DFT results

Task: estimate the DD-RSH-CAM result for orthorhombic ZrSSe (space group Pmn2₁).
Answer: calculated widest band gap in the vicinity of the Fermi level 1.466 eV and calculated E_LUMO − E_HOMO 1.466 eV
As measured, ZrSSe (alloy, P-3m1) has a band gap of 1.32 eV (optical absorption).

Task: estimate the HISS result for a neutral vacant titanium site in monoclinic TiCr₂O₄ (space group C2/c) (28-atom cell).
Answer: calculated widest band gap in the vicinity of the Fermi level 3.385 eV, calculated E_LUMO − E_HOMO 3.385 eV, total spin moment m_s of the cell 0.000 μ_B and maximum local spin moment 3.151 μ_B

Task: estimate the PBEsol result for a niobium substitutional on tungsten in tetragonal WMoO₆ (space group P4mm) (1 in 4).
Answer: calculated widest band gap in the vicinity of the Fermi level 0.455 eV and calculated E_LUMO − E_HOMO 0.000 eV

Task: estimate the HSE06 result for a bismuth substitutional on selenium (site 1 of 4) in monoclinic Sn₃GeSe₄ (space group Pm) (1 in 16).
Answer: calculated widest band gap in the vicinity of the Fermi level 0.632 eV and calculated E_LUMO − E_HOMO 0.000 eV

Task: estimate the BLYP result for a neutral Cs vacancy (site 3 of 3) in Cs3RbCd2Pb2 (space group Pm) (32-atom cell).
Answer: calculated widest band gap in the vicinity of the Fermi level 0.269 eV and calculated E_LUMO − E_HOMO 0.000 eV

Task: estimate the PBEsol result for RbScTl2I6 (space group R3).
Answer: calculated widest band gap in the vicinity of the Fermi level 2.124 eV and calculated E_LUMO − E_HOMO 2.124 eV

Task: estimate the r2SCAN result for a tin substitutional on aluminum in Rh2O3(II)-type Al₂O₃ (1 in 16) (remark: doubtful: the cell isn't fully relaxed).
Answer: calculated widest band gap in the vicinity of the Fermi level 3.764 eV and calculated E_LUMO − E_HOMO 0.405 eV
As measured, undoped Al2O3 (phase not stated) has a band gap of 8.7 eV (approximate value).

Q: What does PBEsol give for YAgW2O8 (space group C2/m)?
A: The calculated widest band gap in the vicinity of the Fermi level is 2.913 eV and the calculated E_LUMO − E_HOMO is 2.913 eV.

Q: What does RS-DDH give for orthorhombic MgSiN₂ (space group Pna2₁)?
A: The calculated widest band gap in the vicinity of the Fermi level is 6.265 eV and the calculated E_LUMO − E_HOMO is 6.265 eV.
In the lab, it shows a band gap of 5.6 eV (X-ray emission and absorption).

Q: What does DD-r²SCANH give for a neutral vacant oxygen site (next to 4 Ca and 2 Sr) in tetragonal CaSrO₂ (space group P4/mmm) (32-atom cell)?
A: The calculated widest band gap in the vicinity of the Fermi level is 3.439 eV and the calculated E_LUMO − E_HOMO is 2.458 eV.

Task: estimate the DD-RSH-CAM result for a gold substitutional on tin in ilmenite-type SnZnO₃ (1 in 8).
Answer: calculated widest band gap in the vicinity of the Fermi level 3.703 eV, calculated E_LUMO − E_HOMO 3.703 eV, total spin moment m_s of the cell 1 μ_B and maximum local spin moment 0.374 μ_B
In the lab, undoped SnZnO3 (R-3) shows an optical gap of 3.7 eV (at an unstated temperature, by optical absorption).

Q: What does PBEsol give for neutral aluminum on the gallium site (site 1 of 2) in trigonal Al₂GaInN₄ (space group P3m1) (48-atom cell)?
A: The calculated widest band gap in the vicinity of the Fermi level is 1.033 eV and the calculated E_LUMO − E_HOMO is 1.033 eV.

Task: estimate the PBEsol result for Sr substituting for Rb in Rb2LiInF6 (space group Fm-3m) (1 in 8).
Answer: calculated widest band gap in the vicinity of the Fermi level 5.117 eV and calculated E_LUMO − E_HOMO 0.000 eV

Q: What does r²SCAN+rVV10 give for a sodium substitutional on tantalum (next to 4 N and 2 O) in monoclinic TaNO (space group C2/m) (1 in 16) (remark: doubtful: the cell isn't fully relaxed)?
A: The calculated widest band gap in the vicinity of the Fermi level is 1.294 eV and the calculated E_LUMO − E_HOMO is 1.294 eV.
Experiment gives undoped TaNO (C2/m) a band gap of 2.03 eV (powder, optical).

Q: What does DD-RSH-CAM give for a gadolinium substitutional on silver in trigonal silver fulminate (AgNCO) (space group R3̄) (8.33% Gd)?
A: The calculated widest band gap in the vicinity of the Fermi level is 2.720 eV, the calculated E_LUMO − E_HOMO is 2.402 eV, the total spin moment m_s of the cell is 7 μ_B and the maximum local spin moment is 7.032 μ_B.

Q: What does HSE06 give for Mn substituting for Cu in Cu2ZnSnS4 (space group I-42m) (12.5% Mn) (remark: doubtful: the moment doesn't fit the electron count, so bands are partly filled on this k-mesh)?
A: The calculated widest band gap in the vicinity of the Fermi level is 0.922 eV, the calculated E_LUMO − E_HOMO is 0.000 eV, the total spin moment m_s of the cell is 4.75 μ_B and the maximum local spin moment is 4.425 μ_B.

Task: estimate the MS1 result for Hg substituting for Ga in GaBAs2 (space group I-42d) (1 in 16).
Answer: calculated widest band gap in the vicinity of the Fermi level 1.056 eV and calculated E_LUMO − E_HOMO 0.000 eV

Q: What does HSE06 give for a cadmium substitutional on niobium in wolframite-type NbInO₄ (1 in 4)?
A: The calculated widest band gap in the vicinity of the Fermi level is 2.658 eV, the calculated E_LUMO − E_HOMO is 0.702 eV, the total spin moment m_s of the cell is 3 μ_B and the maximum local spin moment is 0.741 μ_B.

Task: estimate the HSE06 result for a phosphorus substitutional on arsenic in triclinic Co₂CuAs₂O₈ (space group P1̄) (1 in 8) (remark: doubtful).
Answer: calculated widest band gap in the vicinity of the Fermi level 2.826 eV

Task: estimate the HSE06 result for a mercury substitutional on indium (4-fold site) in a sheet of In₂ZnS₄ (1 in 8) (remark: doubtful: a missing or small moment may come from starting with too little spin, or none).
Answer: calculated widest band gap in the vicinity of the Fermi level 1.712 eV, total spin moment m_s of the cell 0.000 μ_B and maximum local spin moment 0.000 μ_B

Task: estimate the HISS result for a nanosheet of InGeS₃.
Answer: calculated widest band gap in the vicinity of the Fermi level 3.141 eV and calculated E_LUMO − E_HOMO 3.141 eV

Q: What does HSE06 give for neutral arsenic on the indium site in monoclinic Al₅InAs₆ (space group C2) (48-atom cell)?
A: The calculated widest band gap in the vicinity of the Fermi level is 0.974 eV and the calculated E_LUMO − E_HOMO is 0.974 eV.

Q: What does PBEsol give for hexagonal BaLiP (space group P6̄m2)?
A: The calculated widest band gap in the vicinity of the Fermi level is 0.608 eV and the calculated E_LUMO − E_HOMO is 0.608 eV.

Task: estimate the MS-B86bl result for orthorhombic HgCd₃Se₄ (space group Pmn2₁).
Answer: calculated widest band gap in the vicinity of the Fermi level 0.478 eV and calculated E_LUMO − E_HOMO 0.478 eV

Q: What does PBEsol0 give for a magnesium substitutional on cadmium (site 2 of 2) in orthorhombic CdTe (space group Pmmn) (1 in 12)?
A: The calculated widest band gap in the vicinity of the Fermi level is 2.163 eV and the calculated E_LUMO − E_HOMO is 2.163 eV.
When undoped CdTe (zincblende, F-43m) is measured, the band gap is 1.43 eV (298 K).

Q: What does HSE06 give for a vanadium substitutional on cadmium (next to 3 S and 1 Te) in trigonal Cd₂MgSTe₂ (space group P3m1) (1 in 8) (remark: doubtful: the cell's symmetry or starting geometry may have kept it from a lower structure)?
A: The calculated widest band gap in the vicinity of the Fermi level is 1.042 eV and the calculated E_LUMO − E_HOMO is 0.000 eV.

Task: estimate the HSE06 result for an arsenic substitutional on sulfur (site 1 of 2) in orthorhombic Pb₂SSe (space group Pmmm) (1 in 6).
Answer: calculated widest band gap in the vicinity of the Fermi level 0.431 eV and calculated E_LUMO − E_HOMO 0.000 eV
As measured, undoped PbS0.5Se0.5 (alloy, Fm-3m) has a band gap of 0.33 eV (300 K).

Task: estimate the HSE06 result for a gallium substitutional on cadmium (site 2 of 2) in monoclinic InCd₂Sc₃O₈ (space group Cm) (12.5% Ga).
Answer: calculated widest band gap in the vicinity of the Fermi level 3.206 eV and calculated E_LUMO − E_HOMO 0.000 eV

Q: What does N12 give for tetragonal Sn₂MoO₆ (space group P4₂/mnm) (remark: doubtful: the moment doesn't fit the electron count, so bands are partly filled on this k-mesh)?
A: The calculated widest band gap in the vicinity of the Fermi level is 0.858 eV and the calculated E_LUMO − E_HOMO is 0.000 eV.

Q: What does HSE06 give for a copper substitutional on zinc (site 2 of 2) in tetragonal SnZn₂GeP₄ (space group I4̄) (10% Cu)?
A: The calculated widest band gap in the vicinity of the Fermi level is 1.675 eV and the calculated E_LUMO − E_HOMO is 0.000 eV.

Q: What does PBE0-1/3 give for a neutral vacant iron site in tetragonal In₂FeS₄ (space group I4̄2m) (35-atom cell) (remark: doubtful)?
A: The calculated widest band gap in the vicinity of the Fermi level is 2.767 eV and the calculated E_LUMO − E_HOMO is 2.767 eV.
In the lab, undoped In2FeS4 (alloy, Fd-3m) shows a band gap of 1.45 eV (80 K, optical transmission).

Q: What does HSE06 give for an aluminum substitutional on cadmium (site 1 of 4) in triclinic HgCd₄S₄Se (space group P1) (1 in 12)?
A: The calculated widest band gap in the vicinity of the Fermi level is 1.318 eV and the calculated E_LUMO − E_HOMO is 0.000 eV.